Calculated properties

Q: What does r2SCAN shifted to the HSE06 gap give for RbLaTe2O8 in C2/c?
A: The long-wavelength limit of the optical refractive index n∞ is 1.90, the electronic dielectric constant is 3.59, the refractive index at a wavelength of 589 nm is 1.93, the birefringence in the long-wavelength limit is 0.024, the Δn(589 nm) is 0.030 and the Abbe number is 35.

Task: estimate the r²SCAN result for Fe2Pt5Ga in Pbam, No. 55.
Answer: number of 4p electrons per gallium atom in filled states 2.5 and gallium 4p band centre (filled states only, Fermi level at zero) -4.95 eV

Q: What does r²SCAN give for La2IrAu3Ge4 in P4mm, No. 99?
A: The absorption cross section per unit volume of a small sphere in water from 400 to 700 nm is 17 μm²/μm³ and the absorption cross section per unit volume of a small sphere in water from 700 to 1350 nm is 7.1 μm²/μm³.

Task: estimate the r²SCAN result for Sc8Co2In in C2/m, No. 12.
Answer: ⟨V_Bader⟩(Sc) 15.3 Å^3, ⟨V_Bader⟩(Co) 35.2 Å^3 and ⟨V_Bader⟩(In) 44.1 Å^3

Task: estimate the r2SCAN+U result for ZnCoSi2O6 in C2/c, No. 15.
Answer: Co NQCC (absolute value) 96.5 MHz, frequency of the uppermost Co NQR line 20.3 MHz, silicon electric field gradient (Vzz) -2.35 ×10²¹ V/m² and (Vxx − Vyy)/Vzz at the Si site 0.36

Task: estimate the r²SCAN result for Heusler Ni2TiGa in Fm-3m, No. 225.
Answer: atomic volume 12.4 Å³/atom
As measured, it has a volume of 12.71 Å³/atom (diffraction).

Task: estimate the r2SCAN shifted to the HSE06 gap result for NbIrCuAl in F-43m.
Answer: long-wavelength limit of the optical refractive index n∞ 4.92, electronic dielectric constant 24.2, refractive index at a wavelength of 589 nm 6.01, E_onset (direct absorption, α = 1/μm) 1.57 eV, theoretical blueshift of the absorption onset from the bandgap 1.04 eV and E_onset (direct absorption, α = 10/μm) 1.58 eV

Task: estimate the r²SCAN result for Zr3Ni3PdAs4 in Pm, No. 6.
Answer: free-carrier plasma frequency 1.05 eV, vF,rms 2.32 ×10⁵ m/s, figure of merit ρ0λ 111 ×10⁻¹⁶ Ω m², lowest free-carrier plasma energy 0.85 eV, Drude plasma energy (maximum over directions) 1.17 eV and ρ × λ (best axis) 87.4 ×10⁻¹⁶ Ω m²

Q: What does r²SCAN give for Nb14MoPt in P4/mmm?
A: The number of 4d electrons per niobium atom in filled states is 4.2, the niobium 4d band centre (filled states only, Fermi level at zero) is -1.77 eV, the number of 4d electrons per molybdenum atom in filled states is 5.2, the molybdenum 4d band centre (filled states only, Fermi level at zero) is -1.98 eV, the number of 5d electrons per platinum atom in filled states is 8.7 and the platinum 5d band centre (filled states only, Fermi level at zero) is -4.18 eV.

Q: What does r²SCAN give for YIrIn4Ga in P4/mmm?
A: The imaginary dielectric function ε2 (interband only) at 0.5 eV is 49, the imaginary dielectric function ε2 (interband only) at 0.75 eV is 44, the imaginary dielectric function ε2 (interband only) at 1 eV is 33, the imaginary dielectric function ε2 (interband only) at 1.25 eV is 27, the imaginary dielectric function ε2 (interband only) at 1.5 eV is 25 and the imaginary dielectric function ε2 (interband only) at 2 eV is 24.

Q: What does r2SCAN+rVV10 give for K4MgBr6 in R-3c, No. 167?
A: The magnesium electric field gradient (Vzz) is -0.024 ×10²¹ V/m², the (Vxx − Vyy)/Vzz at the Mg site is 0.00, the Mg NQCC (absolute value) is 0.115 MHz, the frequency of the uppermost Mg NQR line is 0.034 MHz, the bromine electric field gradient (Vzz) is 9.02 ×10²¹ V/m² and the (Vxx − Vyy)/Vzz at the Br site is 0.30.

Q: What does r2SCAN+SOC give for BaB2S4 in R-3c, No. 167?
A: The r2SCAN band gap with spin-orbit coupling is 3.21 eV.

Q: What does HSE06 give for K2Ag2NpSe4 in C2/m, No. 12?
A: The theoretical direct band gap is 1.54 eV.

Task: estimate the r²SCAN result for Nb6IrSb in Pm-3, No. 200.
Answer: Nb 4d contribution to N(EF) in states per eV per Nb atom 1.14, Ir 5d contribution to N(EF) in states per eV per Ir atom 0.80, Sb 5s contribution to N(EF) in states per eV per Sb atom 0.043 and Sb 5p contribution to N(EF) in states per eV per Sb atom 0.25

Q: What does r2SCAN+rVV10 give for La3Sb2Te in Immm, No. 71?
A: The free-carrier plasma frequency is 3.28 eV, the vF,rms is 6.39 ×10⁵ m/s, the figure of merit ρ0λ is 29.9 ×10⁻¹⁶ Ω m², the lowest free-carrier plasma energy is 2.95 eV, the Drude plasma energy (maximum over directions) is 3.45 eV and the ρ × λ (best axis) is 27.1 ×10⁻¹⁶ Ω m².

Task: estimate the r2SCAN+U+rVV10 result for Cs3NiCl7 in P4/mbm, No. 127 (remark: elastically unstable).
Answer: C11 21.1 GPa, C12 25.0 GPa, C13 11.8 GPa, C33 37.8 GPa, C44 9.0 GPa and C66 15.6 GPa

Task: estimate the r²SCAN result for Zr4PdAu in Cmmm.
Answer: hyperbolic window width 0.00 eV and mean imaginary part of the interband dielectric function from 800 to 2500 nm 37

Task: estimate the r²SCAN result for Cu5O4(PO4)2 in P2_1/c, No. 14.
Answer: phosphorus electric field gradient (Vzz) -3.73 ×10²¹ V/m² and (Vxx − Vyy)/Vzz at the P site 0.88

Q: What does r²SCAN give for Ba2Zn7Al in P-4m2?
A: The E_form is -0.21 eV atom⁻¹.

Task: estimate the r2SCAN+U+rVV10 result for CsKFe2Br8 in P-1, No. 2.
Answer: theoretical band gap Eg 2.28 eV

Task: estimate the r2SCAN+rVV10 result for C15H10N4 in P-1, No. 2.
Answer: number of 2p electrons per carbon atom in filled states 2.7, mean energy of the filled carbon 2p states measured from the valence band edge -5.48 eV, number of 1s electrons per hydrogen atom in filled states 0.7, mean energy of the filled hydrogen 1s states measured from the valence band edge -5.91 eV, number of 2p electrons per nitrogen atom in filled states 3.3 and mean energy of the filled nitrogen 2p states measured from the valence band edge -4.25 eV

Q: What does r²SCAN give for TbPdZn in P-62m?
A: The atomic volume is 19.5 Å³/atom.

Task: estimate the r²SCAN result for MnHf3N4 in I4/mmm, No. 139.
Answer: E_form -1.62 eV atom⁻¹

Q: What does r2SCAN+rVV10 give for CsCoNpSe3 in Cmcm, No. 63?
A: The electron m* (∥ c) is 1.0 m0, the me* along a is 2.3 m0 and the conduction-band effective mass along b is 44 m0.